{"compound": "MoSe3", "space_group": "Amm2", "method": "HSE06", "calculated band gap [eV]": 0.23}
{"compound": "W3O4Cl8", "space_group": "P1", "method": "r2SCAN+rVV10", "calculated band gap [eV]": 0.74}
{"compound": "SrSnSe2", "space_group": "Pmm2", "method": "r2SCAN+rVV10", "calculated band gap [eV]": 0.39}
{"compound": "LaBN2", "space_group": "R-3c", "method": "r2SCANh", "calculated band gap [eV]": 3.08}
{"compound": "ZnAlPSe", "space_group": "Pmc21", "method": "DD-RSH-CAM with spin-orbit coupling", "calculated band gap [eV]": 3.41}
{"compound": "RaCa5Bi4", "space_group": "P-3m1", "method": "HSE06", "calculated band gap [eV]": 1.27}
{"compound": "Hg3Te2Cl2", "space_group": "I213", "method": "HSE06+D3", "calculated band gap [eV]": 2.80, "measured": "band gap 2.63 eV (295 K, absorption edge)"}
{"compound": "Cr2MnCoP2", "space_group": "Pmc21", "method": "r2SCAN", "calculated band gap [eV]": 0.32}
{"compound": "Li2LuAlO4", "space_group": "I-42m", "method": "r2SCAN", "calculated band gap [eV]": 5.52}
{"compound": "RbLiSn2", "space_group": "Fd-3m", "method": "HSE06", "calculated band gap [eV]": 0.57}
{"compound": "RbAuC2", "space_group": "P4/mmm", "method": "HSE06", "calculated band gap [eV]": 2.97}
{"compound": "SrRh2Zn2", "space_group": "I4/mmm", "method": "PBE", "calculated band gap [eV]": 0.00}
{"compound": "Sr3CaN2Cl2", "space_group": "Cm", "method": "HSE06", "calculated band gap [eV]": 3.07}
{"compound": "GdMgPb", "space_group": "I4/mmm", "method": "r2SCAN", "calculated band gap [eV]": 0.00}
{"compound": "Bi2ThO3Se2", "space_group": "P4/nmm", "method": "HSE06", "calculated band gap [eV]": 1.19}
{"compound": "RbN3", "space_group": "R-3m", "method": "r2SCAN", "calculated band gap [eV]": 4.43}